Calculated properties

orthorhombic LiGaS₂ (lithium gallium sulfide) in Pna2₁
functional: optB88-vdW
atomic volume: 20.2 Å³ per atom
expt.: volume = 20.01 Å³/atom (diffraction)

stibnite antimony sulfide in Pnma
functional: r²SCAN0
atomic volume: 26.0 Å³ per atom
expt.: volume = 24.33 Å³/atom (225 K, diffraction)

Tl3PS4 in Pnma
functional: LAK
atomic volume: 29.7 Å³ per atom
expt.: volume = 26.53 Å³/atom (diffraction)

cubic Cd₄As₂Br₃ in Pa-3
functional: DFT (PBEsol)
atomic volume: 27.9 Å³ per atom
expt.: volume = 27.95 Å³/atom (150 K, diffraction)

monoclinic Pb₄(BO₃)₂(SO₄) in P2₁/c
functional: HSE06+D3
atomic volume: 14.4 Å³ per atom
expt.: volume = 14.55 Å³/atom (294 K, diffraction)

CdI2-type cobalt bromide
functional: DFT (PBEsol)
atomic volume: 23.5 Å³ per atom

Ga4SnSe7 in Pc
functional: vdW-DF2
atomic volume: 30.3 Å³ per atom
expt.: volume = 26.25 Å³/atom (293 K, diffraction)

hcp scandium in P6₃/mmc
functional: BEEF-vdW
atomic volume: 24.6 Å³ per atom
expt.: volume = 24.97 Å³/atom (diffraction)

alpha-cesium lead trichloride
functional: DFT (PBE)
atomic volume: 37.7 Å³ per atom
expt.: volume = 35.22 Å³/atom (diffraction)

KH in Fm-3m
functional: BLYP
atomic volume: 23.8 Å³ per atom
expt.: volume = 23.15 Å³/atom (diffraction)

double perovskite Cs₂TlAgBr₆
functional: DFT (PBEsol)
atomic volume: 33.3 Å³ per atom

Ru3Sn7 in Im-3m
functional: optB88-vdW
atomic volume: 21.3 Å³ per atom
expt.: volume = 20.46 Å³/atom (293 K, diffraction)

PrFe4P12 in Im-3
functional: revPBE+D3
atomic volume: 13.3 Å³ per atom
expt.: volume = 14.03 Å³/atom (diffraction)

B1 lead(II) telluride
functional: RPBE
atomic volume: 36.8 Å³ per atom
expt.: volume = 33.36 Å³/atom (120 K, diffraction)

cubic GdPdBi in F-43m
functional: RPBE
atomic volume: 26.8 Å³ per atom

delafossite CuInO2 in R-3m
functional: B3LYP
atomic volume: 14.2 Å³ per atom
expt.: volume = 13.60 Å³/atom (diffraction)

alpha-nickel monosulfide
functional: AM05
atomic volume: 12.7 Å³ per atom
expt.: volume = 13.60 Å³/atom (diffraction)

double perovskite Ba₂EuSbO₆
functional: revPBE+D3
atomic volume: 15.6 Å³ per atom
expt.: volume = 15.29 Å³/atom (diffraction)

orthorhombic CrOCl (chromium(III) oxychloride) in Pmmn
functional: DFT-LDA
atomic volume: 14.6 Å³ per atom

La2ZrS5 in Pnma
functional: DFT-LDA
atomic volume: 20.6 Å³ per atom
expt.: volume = 21.71 Å³/atom (100 K, diffraction)

corundum-type Mg₄Ta₂O₉ in P-3c1
functional: HSE06 hybrid DFT
atomic volume: 10.8 Å³ per atom
expt.: volume = 10.82 Å³/atom (diffraction)

ScAu in Pm-3m
functional: BLYP
atomic volume: 20.6 Å³ per atom
expt.: volume = 19.14 Å³/atom (diffraction)

cubic Tl₂Cd₂(SO₄)₃ (thallium cadmium sulfate) in P2₁3
functional: r²SCANh
atomic volume: 14.8 Å³ per atom
expt.: volume = 14.69 Å³/atom (diffraction)

orthorhombic BiMg₂VO₆ in Pnma
functional: r²SCAN+rVV10
atomic volume: 13.0 Å³ per atom

Li2B4O7 in I41cd
functional: LAK
atomic volume: 9.0 Å³ per atom
expt.: volume = 8.85 Å³/atom (diffraction)

tetragonal Na₂ZnGe₂Se₆ in I4/mcm
functional: r2SCAN meta-GGA
atomic volume: 26.4 Å³ per atom
expt.: volume = 25.62 Å³/atom (293 K, diffraction)

chalcopyrite copper aluminum sulfide in I-42d
functional: OFR2
atomic volume: 18.1 Å³ per atom
expt.: volume = 18.38 Å³/atom (diffraction)

cubic lanthanum dihydride
functional: r²SCAN+D3
atomic volume: 14.9 Å³ per atom
expt.: volume = 15.09 Å³/atom (diffraction)

orthorhombic CsSCN (cesium thiocyanate) in Pnma
functional: optB86b-vdW
atomic volume: 25.6 Å³ per atom
expt.: volume = 26.31 Å³/atom (diffraction)

tetragonal Li₂PbGeS₄ in I-42m
functional: revPBE+D3
atomic volume: 19.9 Å³ per atom

orthorhombic Cs₂MgGe₃Se₈ in P2₁2₁2₁
functional: SCAN
atomic volume: 32.2 Å³ per atom
expt.: volume = 30.95 Å³/atom (293 K, diffraction)

hafnium tin carbide MAX phase
functional: r²SCAN, at 300 K with vibrations
atomic volume: 17.5 Å³ per atom